First-principles data

Crystal, Symmetry, System, Functional, Remark, Result, experiment
tetragonal Ru-Ni-Ga-Al compound RuNiGaAl, No. 99, (001)-plane biaxial strain: -2%, PBE, -, density of electronic states g(E) within roughly 0.2 eV on either side of the Fermi level 0.354 states/eV per atom; mean Fermi velocity ⟨vF⟩ 5.301 10⁵ m/s, -
orthorhombic LaCrGe2 (lanthanum chromium germanide), No. 63, -, WC, -, total magnetic moment per atom 0.9 μB/atom, -
orthorhombic Ti2NbVO8 (titanium niobium vanadium oxide), No. 47, -, PBE, -, total magnetic moment per atom 0.1 μB/atom, -
rhombohedral CdCl2 (cadmium dichloride), No. 166, (0001)-plane biaxial strain: +2%, RPBE+D3, -, static relative permittivity 8, -
orthorhombic ordered Sr0.5Ca0.5H2, No. 31, -, PET-OMat-S (machine-learned potential), -, average volume per atom 13 Å³/atom, -
Ag2FBr, P4/nmm, -, PBE, doubtful; without LO-TO splitting, ω_max(Γ) 343 cm-1, -
rhombohedral ordered Sn0.5Si0.5C, No. 160, -, PBEsol, -, lattice parameter a 3.322 Å; c lattice constant 16.38 Å; theoretical density 5.434 g/cm³; average nearest-neighbor distance 1.950 Å, -
PtTe2 (platinum ditelluride), -, "free-standing 2D crystal, both in-plane lattice constants changed by +4%", revPBE, -, electron affinity 4.1 eV, -
triclinic MgH4As2O8, No. 2, -, SevenNet-0 (machine-learned potential), -, arithmetic mean of the Voigt and Reuss shear moduli 12.98 GPa; VRH Young's modulus 32.95 GPa; VRH Poisson's ratio 0.269; polycrystalline longitudinal sound velocity 3.902 km/s; polycrystalline shear wave velocity 2.193 km/s; elastic-constant Debye temperature TD 312.5 K, -
C15 SrIr2, -, -, PET-MAD-S 1.6 (machine-learned potential), without LO-TO splitting, ω_max(Γ) 170 cm-1, -
Ba2NbSnO6, P4/mmm, at 12 GPa, PBEsol, -, density of states at the Fermi level 0.425 states/eV per atom, -
monoclinic In-Al compound In2Al5, No. 12, -, LDA, -, lattice parameter a 8.963 Å; unit-cell edge length b 2.972 Å; c lattice constant 9.998 Å; theoretical density 4.564 g/cm³; average nearest-neighbor distance 2.784 Å; cell angle beta (conventional cell) 95.16 °, -
α-anhydrous magnesium chloride, -, -, PBE+D3(BJ), -, minimum optical phonon frequency ω_min at the Γ point (imaginary modes negative) 155.7 cm-1; average electronic part of the relative permittivity 2.879; directionally averaged long-wavelength refractive index 1.697; birefringence (ne − no) -0.080, refractive index = 1.675 (at 589 nm)
ZnSe, F-43m, on the lattice of ZnS, PBE, -, arithmetic mean of the Voigt and Reuss shear moduli 24.62 GPa; VRH Young's modulus 68.78 GPa; stiffness matrix element C11 129.4 GPa; stiffness matrix element C12 101.6 GPa; stiffness matrix element C44 36.11 GPa, "unstrained ZnSe (F-43m): shear modulus = 28.5 GPa (polycrystal), Young's modulus = 75.4 GPa (polycrystal, ultrasonic pulse-echo overlap); unstrained ZnSe (cubic, F-43m): C11 = 81 GPa (293 K), C44 = 44.05 GPa (single crystal, 298 K); unstrained ZnSe (zinc blende, F-43m): C12 = 50.6 GPa"
Na3BiSbCl9, P3m1, -, PBE, -, theoretical density 2.376 g/cm³; average nearest-neighbor distance 2.646 Å; lattice parameter a 7.865 Å; c lattice constant 9.377 Å; average Na-site bond length (12 nearest neighbors) 3.889 Å, -
Hf4ZrSe10, -, "sheet, +4.8% biaxial strain in its plane", LDA, -, calculated VBM–CBM gap 1.0 eV, -
fcc copper, -, -, GFN1-xTB (tight binding), -, average volume per atom 14 Å³/atom, "volume = 11.49 Å³/atom (180 K, diffraction)"
Nb3AsP2, Cm, Cm order with 50% unlike pairs, LAK, doubtful: it includes the strain energy of another functional's geometry, relative energy vs. the Cm ordering with 42% heteroatomic pairs -1.574 meV atom⁻¹, -
tetragonal Cr2Cu2C (chromium copper carbide), No. 123, -, r2SCAN, "not the ground state; doubtful: the run may have ended in a false, metastable or unconverged electronic or spin state", density of electronic states g(E) within roughly 0.2 eV on either side of the Fermi level 0.619 states/eV per atom; spin polarization ratio near the Fermi energy 37.84 %; maximum local spin moment 3.880 μB, -
trigonal Ge3SSeTe, No. 156, -, PBEsol, without LO-TO splitting, ω_max(Γ) 227 cm-1, -
trigonal ordered Mg0.5Zn0.5Te, No. 156, -, HSE06@PBE, -, calculated VBM–CBM gap 2.4 eV, -
RuFeS4, P2/m, +1% biaxial strain in the (010) plane, GW (G0W0@PBEsol), -, calculated VBM–CBM gap 0.6 eV, -
ordered Hf0.75Ti0.25Se2, -, "free-standing 2D crystal, +1% in-plane uniaxial strain perpendicular to the shortest lattice vector", PBEsol, -, electron affinity 5.3 eV, -
monoclinic Ca2Si2S3Te3, No. 12, -, LDA, doubtful, density of electronic states g(E) within roughly 0.2 eV on either side of the Fermi level 0.335 states/eV per atom, -
Ag3Cu2NiSn2, Pmm2, "-1.5% biaxial strain in the (010) plane, other dimensions held", LDA, doubtful, E_strain 6.657 meV atom⁻¹, -
monoclinic Ag3Cu5O4 (silver copper oxide), No. 5, -, r2SCAN, -, conduction-band effective mass 1.38 mₑ, -
monoclinic Mg2GaAl3O8 (magnesium gallium aluminum oxide), No. 8, under uniaxial strain of -1.2% in the [010] direction, LDA, -, calculated VBM–CBM gap 3.4 eV, -
VSn2S6, P-3m1, +1.5% uniaxial strain along [0001], HSE06, -, maximum local spin moment 1.194 μB, -
tetragonal TiTaC2 (titanium tantalum carbide), No. 123, -, PET-MAD-S 1.6 (machine-learned potential), without LO-TO splitting, ω_max(Γ) 572 cm-1, -
tetragonal Ni-Rh-Al compound NiRh4Al5, No. 83, -, PBE, doubtful: it includes the strain energy of another functional's geometry, E_f -1.0 eV atom⁻¹, -
CsCl-type MgPd, Pm-3m, -, LAK, -, average volume per atom 16 Å³/atom, volume = 15.78 Å³/atom (diffraction)
rhombohedral In4Te3 (tetraindium tritelluride), No. 166, -, LDA, -, average volume per atom 29 Å³/atom, In4Te3 (Pnnm): volume = 31.62 Å³/atom (diffraction)